First-principles data

[hybrid DFT (HSE06)] CaLi4P2 (R-3m): theoretical band gap = 1.8 eV
[DFT (r2SCAN)] Mg3Ni2Cu3Sb3 (P3m1), (0001) surface, no spin: surface energy = 0.9 J/m²
[r2SCANh] Be2ZnO3 (Cmcm): theoretical least direct gap = 5.28 eV, density = 3.99 g/cm³, energy above competing phases = 153 meV/atom
[DFT (r2SCAN)] CdSeO3 (P213): magnetic moment = 0.0 μB per atom
[r2SCAN+rVV10] γ-PtI4: density = 6.52 g/cm³, energy above competing phases = -19 meV/atom, cohesive energy = 2.55 eV/atom; vs observed: density = 6.064 g/cm³; PtI4 (phase not stated): cohesive energy = 2.22 eV per atom (heats of formation)
[a learned potential] In3Ni5Mg2 (R-3m), pair: In Mg: cost of the cheapest exchange of two atoms by a learned potential, in cells that it relaxed and DFT didn't = 0.24 eV, height of the lowest other order in the smallest cells, or in any if it lies clearly below the crystal, by a learned potential, in cells that it relaxed and DFT didn't = 10 meV per atom
[r2SCAN+U] Ni2O3 (R-3c): formation energy = -0.9 eV per atom; vs observed: Ni2O3 (phase not stated): formation enthalpy = -1.015 eV/atom
[DFT (r2SCAN)] YbOCl (P4/nmm): theoretical band gap = 0.6 eV
[DFT (r2SCAN)] Zr3Cu4Si4 (Immm): bulk modulus = 156 GPa
[DFT (r2SCAN)] TaLi3O4 (P2/c), treated as non-magnetic: bulk modulus = 101 GPa
[DFT (r2SCAN)] IrFeLaSi2 (I-4m2): formation energy = -0.8 eV per atom
[DFT (r2SCAN)] V2NaO5 (C2/m): density = 3.60 g/cm³, energy above competing phases = 35 meV/atom, cohesive energy = 5.61 eV/atom; vs observed: V2NaO5 (α', Pmn21): density = 3.47 g/cm³ (X-ray density from lattice constants)
[hybrid DFT (HSE06)] TiRhLiO4 (Imma): theoretical least direct gap = 2.76 eV
[DFT (PBE)] ZnSO4 (P3121): volume = 14 Å³ per atom; vs observed: ZnSO4 (Pnma): volume = 11.48 Å³/atom (diffraction)
[DFT (r2SCAN)] Rh2O3 (Fddd): formation energy = -0.7 eV per atom; vs observed: Rh2O3 (phase not stated): formation enthalpy = -91.5 kcal/mol (298 K)
[DFT (r2SCAN)] Ag7MnO2 (C2/m): magnetic moment = 0.0 μB per atom
[r2SCAN+U] V2MgLuO6 (P21) (remark: the magnetic order is undecided): largest atomic moment = 1.40 μB, magnetisation = 0.34 T, lead of parallel spins over the best other order = 0.0 meV per magnetic atom
[r2SCAN+rVV10] Pb(OH)2 (Pmn21): formation energy = -1.1 eV per atom; vs observed: Pb(OH)2 (orthorhombic): formation enthalpy = -514.6 kJ/mol, or -1.067 eV/atom (298 K)
[hybrid DFT (HSE06)] RbPtIn3Pb (Pmm2): density = 6.76 g/cm³, energy above competing phases = 190 meV/atom
[DFT (PBE)] AgBrCl8 (Pccm): density = 1.83 g/cm³, energy above competing phases = 2 meV/atom, cohesive energy = 1.66 eV/atom
[PBE, unrelaxed] Mn2KPS (I4mm): mean altermagnetic splitting in PBE = 0.305 eV, largest altermagnetic splitting in PBE = 0.84 eV, largest site moment in PBE = 3.38 μB
[hybrid DFT (HSE06)] Sr-åkermanite (MgSr2Si2O7): volume = 14 Å³ per atom; vs observed: volume = 13.81 Å³/atom (293 K, diffraction)
[DD-r2SCANH with spin-orbit coupling] Sr2PCl (R-3m): excess of the least direct gap over the band gap by DD-r2SCANH = 0.17 eV
[rev-vdW-DF2] TaAuS4 (I4/mcm): formation energy = -0.4 eV per atom